First-principles data

crystal, symmetry, system, method, remark, result, measured
manganese bismuth telluride MnBi₂Te₄, "R3̄m, #166", -, optB88-vdW, -, volume per atom 33.1 Å3/atom, volume 31.69 Å³/atom (diffraction)
tantalum niobium tungsten silicide TaNbWSi₆, "P2, #3", "In substitutional on Si (next to 1 Nb, 9 Si, 1 Ta and 3 W), 1 in 24", PBE, doubtful: it includes the strain energy of another functional's geometry, substitution energy E_sub 1.91 eV, -
strontium calcium cadmium antimonide SrCaCd₄Sb₄, "C2/m, #12", -, PBEsol, -, volume per atom 28.8 Å3/atom, -
copper niobium oxide CuNbO₃, "C2/m, #12", "(100)-oriented surface, 7.6 Å film", HSE06, -, E_vac − E_CBM 3.85 eV, -
BiSbSe₃, "R3m, #160", "two-dimensional crystal, 2 layers", PBEsol+D3, doubtful, E_vac − E_CBM 5.05 eV, -
Sb₄AsTe₄Br, -, "neutral vacancy on the Te sublattice (site 2 of 4) in a sheet, 20-atom cell", r²SCAN, doubtful, work function Φ 5.02 eV, -
SiSn, "P3m1, #156", "(112̄0)-oriented surface, 4.2 Å film, hydrogen-capped", r²SCAN, -, E_vac − E_CBM 2.91 eV, -
Mg₂PdAg intermetallic, "Cmmm, #65", under +1.2% of biaxial strain in the (110) plane, r²SCAN, -, mean density of states in a window of roughly ±0.4 eV centred on EF 0.331 states/eV per atom, -
ScVB4, Pmmm, "neutral B vacancy (site 2 of 2), 24-atom cell", revPBE, -, mean density of states in a window of roughly ±0.4 eV centred on EF 0.332 states/eV per atom, -
Mg₄P₂Se, "P4/mmm, #123", "Te substitutional on Se, 1 in 4", r²SCAN, -, substitution energy E_sub 1.53 eV, -
CoSn₂ (cobalt distannide), "I4/mcm, #140", "Bi substitutional on Sn, 1 in 16", PBE, doubtful: it includes the strain energy of another functional's geometry, substitution energy E_sub 0.69 eV, -
Cd₂SeTe, "P3m1, #156", -, PBEsol, -, volume per atom 31.3 Å3/atom, -
Os₂Ru₂GeSn₃, "P1, #1", -, MACE-MPA-0 (machine-learned potential), -, compression modulus 160 GPa, -
zirconium titanium selenide Zr₂TiSe₆, "C2/m, #12", "two-dimensional crystal, 2 layers", r2SCAN+rVV10, -, E_vac − E_CBM 5.43 eV, -
hexagonal rhenium diboride, -, "(101̄0)-oriented surface, 10.1 Å film", PET-OMat-S (machine-learned potential), -, γ_surf 3.13 J/m², -
Cd₃In intermetallic, "Immm, #71", -, PBEsol, -, mean density of states in a window of roughly ±0.2 eV centred on EF 0.310 states/eV per atom; average band velocity magnitude at EF 12.60 10⁵ m/s, -
orthorhombic zinc silicon nitride, "Pna2₁, #33", "(100)-oriented surface, 7.9 Å film", PBE, -, E_vac − E_CBM 3.56 eV, -
WNbS₃Se, -, "neutral vacancy on the Nb sublattice in a sheet, 36-atom cell, from the pure elements", PBE, -, defect formation energy 6.55 eV, -
TiRh intermetallic, "R3̄m, #166", "(112̄0)-oriented surface, 8.8 Å film", AM05, -, work function Φ 3.35 eV, -
Cd5SeTe4, R3m, -, PBE, -, me* 0.07 m₀, -
MoVS₂Se₂, "P3m1, #156", "neutral vacancy on the Mo sublattice, 24-atom cell", PBE+D3(BJ), -, mean radial displacement of the defect's first coordination shell (positive outward) -0.030 angstrom; maximum atomic displacement in the host lattice 0.099 angstrom, -
Ti₂CuAl intermetallic, "Pmmm, #47", -, r²SCAN, -, volume per atom 15.0 Å3/atom, -
tantalum niobium carbide TaNbC₂, "P6̄m2, #187", "vanadium substitutional on Ta (site 1 of 2), 1 in 9", r²SCAN, -, substitution energy E_sub 0.41 eV, -
In₂SbBi, -, "Ge substitutional on Bi (site 2 of 3) in a sheet, 1 in 6", PBEsol, doubtful, mean density of states in a window of roughly ±0.4 eV centred on EF 0.341 states/eV per atom, -